Within r²SCAN, a (202̄1) slab of hexagonal YHfPd₆ in P6₃/mmc, no. 194 is found to have a surface energy σ of 1.8 J/m².
A (231) slab of orthorhombic TaNb₁₁Si₁₁B in Amm2, no. 38 was studied in r²SCAN, where its surface energy σ equals 1.5 J/m².
cubic Ag₃VO₄ in P4̄3n, no. 218 was studied in HSE, where its theoretical min. direct gap equals 2.30 eV and its theoretical E_gap with SO coupling equals 2.07 eV.
Within r²SCAN, La2HgO2 in I4/mmm is found to have an average surface energy γ_avg of the Wulff particle of 0.69 J/m², an ECS flatness of 1.36, an elongation of the equilibrium crystal habit of 1, a Wadell sphericity of the Wulff polyhedron of 0.88 and a formation energy ΔEf for a 5 nm crystallite of -2.536 eV/atom.
Within r²SCAN, cubic Mg₄Rh₇As₆ in Im3̄m, no. 229 is found to have an average volume per atom of 16 A^3/atom. Measurements on it find a volume of 15.43 Å³/atom (diffraction).
Within r²SCAN, triclinic Mg₁₂C₁₅H₁₆I₈Br₁₆ in P1, no. 1 is found to have a ΔEf of -0.9 eV/atom.
Within r²SCAN, rhombohedral BeB₃₁ON₃₁ in R3m, no. 160 is found to have a density ρ of 3.48 g cm⁻³, an E_hull (compound itself excluded from the hull) of 89 meV/atom and a cohesive energy (E_coh) of 6.76 eV/atom.
monoclinic Fe₁₂Sb₂O₂₁ in P2/c, no. 13 was studied in r2SCAN+U, where its average volume per atom equals 11 A^3/atom.
Within r2SCAN+U+rVV10, cubic SnMoO₄ in P2₁3, no. 198 is found to have a ΔEf of -1.8 eV/atom.
PbTiO4 in I41md was studied in the study of doping limits (r2SCAN, against HSE06's band edges), where its depth of the n-type pinning level below the bottom of the conduction band equals 0.23 eV and its EF − EV at the p-type doping limit equals 1.10 eV.
Within r²SCAN, a (022̄1) slab of rhombohedral La₃YRu₆Os₂ in R3̄m, no. 166 (remark: on (02−21), next to Ru) is found to have a DFT-r2SCAN reaction barrier for CH₄ dissociation starting from the free molecule and clean surface of 0.20 eV, an energy barrier for CH₄ dissociation from the molecularly adsorbed state (r²SCAN) of 0.38 eV and an ETS for CH₄ dissociation in r2SCAN of 0.20 eV.
The (010) surface of NiGa16TiSn6O40 in P1 (no spin) was studied in r²SCAN, where its surface energy σ equals 1.1 J/m².